[PBEsol] Ba2FePbO6 (Fm-3m), at p = 9 GPa (remark: not the ground state): magnetization M = 0.35 μB per atom
[r2SCAN] Ba3SrMg4 (P4/mmm), +3% strain along [001], no Poisson relaxation (remark: doubtful): strain energy Es = 2.549 meV/atom
[AM05] Ti7FeN2 (Fm-3m) (remark: not the ground state): density of states N(E) averaged over approximately EF ± 0.2 eV = 0.887 states/eV per atom, spin polarization ratio near the Fermi energy = 19.25 %, largest local spin magnetic moment μ_spin = 2.207 μB
[SCAN+rVV10] Ca2SnPbAsP (P4mm), (001)-plane biaxial strain: +3%: density of states N(E) averaged over approximately EF ± 0.2 eV = 0.254 states/eV per atom
[r2SCAN] TaCo2Ga (P4/mmm): magnetization M = 0.50 μB per atom
[HISS] Sr4In2Hg6Sn3Ge5 (Fmm2): theoretical band gap = 0.00 eV
[MACE-MPA-0 (machine-learned potential)] HfAuSiAs (P4/nmm): enthalpy of formation = -0.38 eV per atom
[rVV10] Fe2Sb3 (R-3c), -1.5% biaxial strain in the (0001) plane (remark: doubtful: the run may have ended in a false, metastable or unconverged electronic or spin state): MAE (positive for easy axis) = -0.029 meV/atom, uniaxial magnetocrystalline anisotropy constant Ku (positive for easy axis) = -0.231 MJ/m³
[revTPSS] NiRu (Pm-3m): density of states N(E) averaged over approximately EF ± 0.2 eV = 1.137 states/eV per atom, ⟨vF⟩ = 4.309 10⁵ m/s
[r2SCAN] Mn3Co5Ni2 (P3m1) (remark: doubtful): density of states N(E) averaged over approximately EF ± 0.2 eV = 0.848 states/eV per atom, largest local spin magnetic moment μ_spin = 3.297 μB
[PET-MAD-S 1.6 (machine-learned potential)] WMo2Al8 (C2/m): average volume per atom = 14.9 Å3/atom
[PBEsol] rhombohedral KNbO3 (R3m), +2% biaxial strain in (10-10), no Poisson relaxation (remark: without LO-TO splitting): maximum zone-center phonon frequency (no LO-TO splitting) = 586 cm⁻¹; vs observed: unstrained KNbO3 (R3m): highest zone-centre phonon = 600 cm⁻¹ (A1(TO) frequency)
[HSE06] In2Al2PAs3 (Cmmm), at p = 4 GPa: theoretical band gap = 0.00 eV
[PET-OMat-S (machine-learned potential)] ZrAlGe (Cmcm): average volume per atom = 18.5 Å3/atom
[HSEsol] Ni2Fe2Co2Pd (Pm), Pm ordering, 42% unlike pairs: density of states N(E) averaged over approximately EF ± 0.4 eV = 0.375 states/eV per atom, spin polarization ratio near the Fermi energy = -43.55 %, largest local spin magnetic moment μ_spin = 3.253 μB
[r2SCAN] H4FeO2Br2 (C2/m): largest local spin magnetic moment μ_spin = 3.514 μB
[PBEsol] Ni3SbI3 (Pm), on the lattice of Zn3SbI3: magnetization M = 0.17 μB per atom
[PBEsol] Al6C3N2 (R-3m), under uniaxial strain of -1% in the [1-100] direction: strain energy Es = 0.920 meV/atom, axial stress under uniaxial loading (tensile positive) = -2.448 GPa
[HSE06] Ba2CoNiSb2 (P-6m2) (remark: doubtful): enthalpy of formation = -0.70 eV per atom
[MACE-MPA-0 (machine-learned potential)] CdMg7O8 (P3m1): average volume per atom = 12.7 Å3/atom
[r²SCAN-L] SnS3 (P4/nmm): average volume per atom = 21.9 Å3/atom
[r2SCAN] Cd4OS3 (Pmn2_1), +3% strain along [100], no Poisson relaxation: theoretical band gap = 1.10 eV
[RPA@r²SCAN] ReIr3 (P6_3/mmc) (remark: doubtful: it includes the strain energy of another functional's geometry): enthalpy of formation = -0.15 eV per atom
[BEEF-vdW] Ti3Si4C7 (R3m): theoretical minimum direct energy gap = 1.254 eV